Simulation summary

Ru3Ir (space group Imm2, no. 44), biaxially strained by +1.6% in the (100) plane, cell otherwise fixed / PBE / near-Fermi-level density of states (DOS, window half-width ≈ 0.2 eV) 0.891 states/eV per atom / Fermi velocity averaged over the Fermi surface 5.492 10⁵ m/s / strain energy 16.37 meV per atom / mean in-plane normal stress in the tension-positive convention 11.65 GPa
HP3-silicon(IV) sulfide, under biaxial strain of -1.5% in the (001) plane / PBE+D3(BJ) / volume 20.6 Å³ per atom [expt.: unstrained SiS2 (I-42d): volume 21.34 Å³/atom (diffraction)]
HfVN2 (space group R-3m, no. 166) / r2SCAN / computed energy gap 0.00 eV
TiTa (space group Cmmm) / rev-vdW-DF2 / E_f 0.06 eV/atom
CdHgCl4 (space group C2/m, no. 12) / PBE (remark: doubtful: it includes the strain energy of another functional's geometry) / E_f -0.83 eV/atom
Zn6SnO8 (space group Fm-3m, no. 225) / LDA / lowest Γ-point phonon frequency excluding acoustic modes (imaginary reported as negative) 62.04 cm⁻¹
SrZrO3 (space group Pnma) / r2SCAN / θD from elastic constants 560.5 K
InSc3O6 (space group R3, no. 146) / LDA (remark: doubtful) / harmonic average of the effective mass of holes over crystal directions 2.277 mₑ
Sc2InGaN4 (space group P21/m, no. 11), under biaxial strain of -1.6% in the (001) plane / PBEsol / computed minimum direct energy gap 1.296 eV
zinc-blende SiGe, under biaxial strain of -2.25% in the (001) plane / Tersoff (force field) / volume 20.7 Å³ per atom
Cu3Au-type PaIr3, under biaxial strain of +2.4% in the (001) plane / r2SCAN / lowest Γ-point phonon frequency excluding acoustic modes (imaginary reported as negative) 113.2 cm⁻¹
Bi2InGaO6 (space group P-6m2, no. 187), at a pressure of 4.5 GPa / PBEsol / harmonic average of the effective mass of holes over crystal directions 1.287 mₑ
carbon (C) (space group R-3m, no. 166), biaxially strained by +1.6% in the (0001) plane, cell otherwise fixed / LDA / strain energy 17.15 meV per atom / mean in-plane normal stress in the tension-positive convention 18.70 GPa
Sc2GaAlO6 (space group Cm, no. 8), keeping the In2GaAlO6 lattice / r2SCAN / computed energy gap 3.35 eV
TiMoRh3Co3 (space group P4mm, no. 99), under biaxial strain of +0.8% in the (001) plane / PBE / near-Fermi-level density of states (DOS, window half-width ≈ 0.2 eV) 0.835 states/eV per atom
LuAgZnP2 (space group P3m1, no. 156), uniaxial strain ∥ [0001]: -1% / HSE06@PBE / computed energy gap 0.97 eV
Cs2Li2SiO4 (space group P-1, no. 2) / PBE / longest O bond length in the first coordination shell 1.690 Å
ErCoGa (space group Pnma, no. 62) / PBE / volume 17.3 Å³ per atom [expt.: volume 17.64 Å³/atom (diffraction)]
Zr3WN4 (space group P-6m2, no. 187) / PBE / volume 11.6 Å³ per atom
lead zirconium oxide (PbZrO3) (space group P4mm, no. 99) / WC / E_f -2.69 eV/atom
Zr2GeO6 (space group I4/mmm, no. 139) / SevenNet-l3i5 (machine-learned potential) (remark: without LO-TO splitting) / highest phonon wavenumber at q = 0 (without LO–TO splitting) 660 cm⁻¹
MnCoNi2 (space group Pmmm, no. 47), uniaxial strain ∥ [001]: -1% / PBEsol / longest Co bond length in the first coordination shell 2.461 Å / average lateral strain 0.240 %
Ti2SiGe (space group C2/m, no. 12), biaxially strained by -3.6% in the (001) plane, cell otherwise fixed / PBEsol / near-Fermi-level density of states (DOS, window half-width ≈ 0.2 eV) 0.481 states/eV per atom / Fermi velocity averaged over the Fermi surface 3.531 10⁵ m/s / strain energy 46.09 meV per atom / mean in-plane normal stress in the tension-positive convention -14.88 GPa
Ge3Si (space group P3m1, no. 156), uniaxial strain ∥ [0001]: -0.5% / GFN1-xTB (tight binding) / volume 23.7 Å³ per atom
InGaScAlO6 (space group Cm, no. 8), uniaxial strain ∥ [010]: -1.5% / PBE / volume 11.7 Å³ per atom
CdZnTe2 (space group P3m1, no. 156), biaxially strained by +1.5% in the (0001) plane, cell otherwise fixed / mBJ / computed minimum direct energy gap 1.736 eV
CuAuAg6In4 (space group Cm, no. 8) / PET-OMat-S (machine-learned potential) / lowest Γ-point phonon frequency excluding acoustic modes (imaginary reported as negative) 30.52 cm⁻¹
GeSi2O6 (space group C2, no. 5), under biaxial strain of +1.5% in the (100) plane / rigid-ion Morse (force field) / strain energy 1.192 meV per atom / mean in-plane normal stress in the tension-positive convention 0.939 GPa
V5HfCN5 (space group P3m1, no. 156) / GFN1-xTB (tight binding) / Voigt–Reuss–Hill shear modulus 75.51 GPa / E_Hill 199.2 GPa / elastic constant C11 323.5 GPa / elastic constant C12 192.8 GPa / elastic constant C13 92.41 GPa / elastic constant C33 278.2 GPa
CdSnSb2 (space group R3m, no. 160), uniaxial strain ∥ [1-100]: +0.75% / MACE-MPA-0 (machine-learned potential) / strain energy 0.164 meV per atom / σ (uniaxial, tension positive) 0.199 GPa
WSSe (space group P-3m1), +2.4% uniaxial strain along [1-100] / PBE+D3(BJ) (remark: without LO-TO splitting) / highest phonon wavenumber at q = 0 (without LO–TO splitting) 418 cm⁻¹ [expt.: WSSe (Janus 2H-type monolayer, P3m1): highest zone-centre phonon 423 cm⁻¹ (monolayer, 10 K, Raman)]
WPBr (space group P-6m2, no. 187) / PBE+D3(BJ) / E_f 0.12 eV/atom